Computed values

| Formula | Symmetry | Method | Shear modulus of elasticity [GPa] | Modulus of elasticity [GPa] | Poisson's ratio ν | Crystallographic density Dx [g cm⁻³] | Bulk modulus B [GPa] | Elastic anisotropy index Aᵁ | observed |
|---|---|---|---|---|---|---|---|---|---|
| ZrMnPt₆ | P4/mmm | r2SCAN | 93.6 | 247 | 0.32 | 17.5 | 231 | 0.34 | - |
| Mn3Pt7 | C2/m | r2SCAN | 84.8 | 224 | 0.32 | 17 | 211 | 0.53 | - |
| Ca₃RhSn | Fmmm | r2SCAN | 20.2 | 52.7 | 0.30 | 4.29 | 44.0 | 1.2 | - |
| Sc₄AlN₃ | P6₃/mmc | r2SCAN | 111 | 267 | 0.20 | 3.76 | 147 | 0.03 | - |
| Li₃SmSb₂ | P-3m1 | r2SCAN | 35.9 | 85.3 | 0.19 | 5.24 | 45.8 | 0.92 | - |
| ZnMnSn2O6 | R3 | r2SCAN+U | 53.2 | 144 | 0.35 | 6.41 | 157 | 1.4 | - |
| Sr₃AgPtO₆ | R-3c | r2SCAN | 53.6 | 138 | 0.29 | 7.01 | 111 | 0.08 | - |
| CuCdCr₄Se₈ | F-43m | r2SCAN | 23.7 | 64.3 | 0.36 | 5.66 | 74.7 | 0.02 | - |
| ScNiGaN | P4/nmm | r2SCAN | 60.3 | 160 | 0.32 | 6.02 | 150 | 0.58 | - |
| VCoAl₅ | P4/mmm | r2SCAN | 85.2 | 206 | 0.21 | 3.92 | 117 | 0.09 | - |
| BaIrSi | P4/nmm | r2SCAN+rVV10 | 25.1 | 61.8 | 0.23 | 7.18 | 26.1 | 7.0 | - |
| Ag2Au3Ga2 | C2/m | r2SCAN | 21.8 | 61.1 | 0.40 | 12.9 | 91.3 | 1.3 | - |
| Ag₂HgI₄ | I-4 | r2SCAN+rVV10 | 5.4 | 14.9 | 0.37 | 6.03 | 19.7 | 1.5 | density = 6.02 g/cm³ |
| YSnGe | Cmcm | r2SCAN | 45.4 | 112 | 0.24 | 6.50 | 68.1 | 0.61 | - |
| CrTi₄N₅ | I4/mmm | r2SCAN | 197 | 481 | 0.22 | 5.55 | 287 | 0.13 | - |
| YRu2GaC | Cmcm | r2SCAN | 55.9 | 151 | 0.35 | 7.92 | 168 | 0.48 | - |
| Ta₃RhIr₂ | P4/mmm | r2SCAN | 106 | 282 | 0.33 | 18.1 | 281 | 0.90 | - |
| CaTa₂O₆ | P4₂/mnm | r2SCAN | 82.0 | 215 | 0.31 | 7.31 | 188 | 2.0 | - |
| YFeCo2 | R-3m | r2SCAN | 44.1 | 119 | 0.34 | 7.31 | 127 | 0.83 | - |
| Zn₃AsP | P2₁/m | r2SCAN | 21.8 | 55.2 | 0.27 | 5.18 | 33.4 | 3.7 | - |
| Ca₃Ni₂Pd₇ | R-3m | r2SCAN | 42.6 | 113 | 0.33 | 7.73 | 111 | 0.53 | - |
| CrIrTe | Cmcm | r2SCAN+rVV10 | 40.4 | 95.9 | 0.19 | 10 | 39.1 | 3.4 | - |
| Sr₂Au₃Al₆ | P-62m | r2SCAN | 35.8 | 92.6 | 0.29 | 6.56 | 74.4 | 0.05 | - |
| CuGaP₂Cl₄ | Ccce | r2SCAN+rVV10 | 7.1 | 18.3 | 0.29 | 2.88 | 14.5 | 0.89 | - |
| Sr2RuRhGe2 | P-4m2 | r2SCAN | 34.9 | 83.7 | 0.20 | 6.28 | 32.9 | 3.1 | - |
| Ta | P-42₁m | r2SCAN | 65.5 | 178 | 0.36 | 16.3 | 205 | 0.35 | Ta (Im-3m): density = 16.6 g/cm³ (bulk), bulk modulus = 191.6 GPa (single crystal, resonant ultrasound spectroscopy); Ta (P-421m): Young's modulus = 188 GPa (film, nanoindentation); Ta (bcc (A2), Im-3m): shear modulus = 69 GPa; Ta (bcc, Im-3m): Poisson's ratio = 0.35 (soft annealed) |
| V4O5F7 | P1 | r2SCAN+U | 45.6 | 92.9 | 0.02 | 3.50 | 26.1 | 1.9 | - |
| BaAuF6 | P-1 | r2SCAN | 22.9 | 58.0 | 0.27 | 6.34 | 40.0 | 1.1 | - |
| BaGaSnH | P3m1 | r2SCAN | 32.5 | 77.4 | 0.19 | 5.59 | 39.7 | 1.1 | - |
| MnInTiS₃ | Cmcm | r2SCAN | 30.0 | 70.8 | 0.18 | 4.46 | 34.9 | 0.86 | - |
| Ti3Sn7O20 | Cmmm | r2SCAN | 104 | 268 | 0.29 | 6.18 | 212 | 1.5 | - |
| YScAg4 | P4/mmm | r2SCAN | 36.7 | 96.9 | 0.32 | 7.87 | 89.5 | 1.5 | - |